When a neutral Co vacancy (next to 8 Co and 4 Fe) in FeCo4 (I4/mmm) (25-atom cell) is calculated with DFT (PBE), the mean outward relaxation of the nearest neighbours around the defect is -0.025 angstrom and the maximum change in position of a host atom is 0.031 angstrom.

When a (100)-oriented surface of scandium tantalum oxide ScTaO<sub>4</sub> (Cmmm) (13.3 Å film) is calculated with DFT (PBEsol), the calculated band gap is 0.94 eV.

When ordered Hf<sub>0.5</sub>Ti<sub>0.5</sub>NBr<sub>0.25</sub>Cl<sub>0.75</sub> (Pm) is calculated with DFT-LDA (remark: doubtful), the directionally averaged hole effective mass (harmonic mean) is 0.431 m_e.

When ordered Hf<sub>0.5</sub>Zr<sub>0.5</sub>TaO<sub>4</sub> (I-4) is calculated with DFT (PBEsol) (remark: doubtful: the cell and its end members may not have kept one structure), the enthalpy of mixing ΔH<sub>mix</sub> from the I-42m end members HfZr<sub>3</sub>O<sub>8</sub> and HfTa<sub>3</sub>O<sub>8</sub> is 10.19 meV per atom.

When Cd4SeS2Te (Pmm2) is calculated with DFT-LDA, the highest phonon frequency at q = 0 for the cell used in the calculation is 284.7 cm-1 and the enthalpy of mixing ΔH<sub>mix</sub> from the Pmm2 end members Cd<sub>4</sub>Se<sub>3</sub>Te and Cd<sub>4</sub>S<sub>3</sub>Te is 5.369 meV per atom.

We ran BLYP on La substituting for Sr in cubic SrTiO3 (Pm-3m) (1 in 8) (remark: doubtful: it includes the strain energy of another functional's geometry) and found that its substitution energy E<sub>sub</sub> is -1.03 eV.

When a neutral Sb-on-Al antisite defect in ordered In<sub>0.5</sub>Al<sub>0.5</sub>Sb (P-4m2) (under +1% of biaxial strain in the (001) plane, 32-atom cell) is calculated with DFT (PBEsol), the mean outward relaxation of the nearest neighbours around the defect is 0.251 angstrom and the maximum change in position of a host atom is 0.252 angstrom.

We ran r2SCAN meta-GGA on ferroelectric LiTaO3 (R3c) and found that its compression modulus is 134 GPa. In experiments on it, the bulk modulus is 124.6 GPa (single crystal, 298 K, constant E, Reuss value from measured single-crystal elastic constants).

When ordered Cs<sub>0.2</sub>K<sub>0.8</sub> (010) (C2/m) (7.4 Å film) is calculated with r2SCAN meta-GGA, the surface energy σ is 0.10 J/m2.

We ran DFT (PBEsol) on a neutral In monovacancy in indium gallium nitride InGa<sub>2</sub>N<sub>3</sub> (P6<sub>3</sub>mc) (36-atom cell, from the pure elements) and found that its defect formation energy is 5.88 eV.

When the (11-20) surface of BAlP2 (R3m) (7.0 Å film) is calculated with DFT (PBE), the CBM depth below vacuum is 4.57 eV.

We ran r2SCAN meta-GGA on Li<sub>2</sub>SbAsO<sub>6</sub> (R3) and found that its calculated density is 4.923 g/cm^3, its average nearest-neighbour interatomic distance is 1.896 angstrom, its unit cell dimension a is 5.022 angstrom, its lattice parameter c is 14.20 angstrom, its average bond length from As to its 6 closest atoms is 1.851 angstrom and its average bond length from Sb to its 6 closest atoms is 1.989 angstrom.

When the (111) surface of Cs2ZrI6 (Fm-3m) (13.3 Å film) is calculated with HSE06@PBE, the calculated E<sub>g</sub>^dir is 3.176 eV.

We ran PET-OMAD-S (machine-learned potential) on the strontium silicide SrSi<sub>2</sub> (Fddd) and found that its mean atomic volume is 22.0 Å³/atom. Experiment gives SrSi2 (P4132) a volume of 23.26 Å³/atom (diffraction).

When a neutral O interstitial in B20 CoSi (P2<sub>1</sub>3) (32-atom cell) is calculated with DFT (PBEsol), the maximum change in position of a host atom is 0.192 angstrom.

When a (0001) film of TaGe2 (about 9 Å thick, with W for the outermost Ta) is calculated with DFT (PBEsol), the calculated band gap is 0.00 eV.

We ran PBE0 on the gallium niobium nitride Ga<sub>3</sub>Nb<sub>3</sub>N<sub>8</sub> (Pm) and found that its calculated band gap is 3.39 eV.

We ran DFT (PBEsol) on a (111)-oriented surface of strontiofluorite (SrF<sub>2</sub>) (10.0 Å film) and found that its surface energy σ is 0.38 J/m2. In experiments on it, the surface energy is 0.356 J/m² (single crystal, (111) face, cleavage).

We ran DFT (PBEsol) on a (001)-oriented surface of PdAuSn<sub>6</sub>Bi<sub>2</sub> intermetallic (P2) (11.7 Å film) (remark: doubtful) and found that its near-Fermi-level density of states (DOS, window half-width ≈ 0.2 eV) is 0.488 states/eV per atom.

We ran r2SCAN meta-GGA on a substitutional F impurity at the C site (site 3 of 3) in Ti<sub>4</sub>Hf<sub>2</sub>C<sub>3</sub>N<sub>3</sub> (P1) (1 in 6) and found that its near-Fermi-level density of states (DOS, window half-width ≈ 0.4 eV) is 0.345 states/eV per atom.

We ran rVV10 on a neutral S monovacancy (site 2 of 3) in ordered MoS<sub>1.5</sub>Te<sub>0.5</sub> (P3m1) (24-atom cell) (remark: doubtful) and found that its total magnetic moment per cell is 0.124 μ_B and its maximum site-projected spin moment is 0.033 μ_B.

We ran DFT (PBE) on L12 FeNi<sub>3</sub> (111) (8.1 Å film) (remark: doubtful) and found that its spin polarization around the Fermi energy is -63.37 %.

When Ge<sub>2</sub>HfSiN<sub>4</sub>O<sub>2</sub> (P1) is calculated with SevenNet-l3i5 (machine-learned potential), the compression modulus is 79 GPa.

When a (100)-oriented surface of strontium iodide SrI<sub>2</sub> (Pnma) (6.3 Å film) is calculated with PBE+D3 (remark: doubtful: it includes the strain energy of another functional's geometry), the surface energy σ is 0.15 J/m2.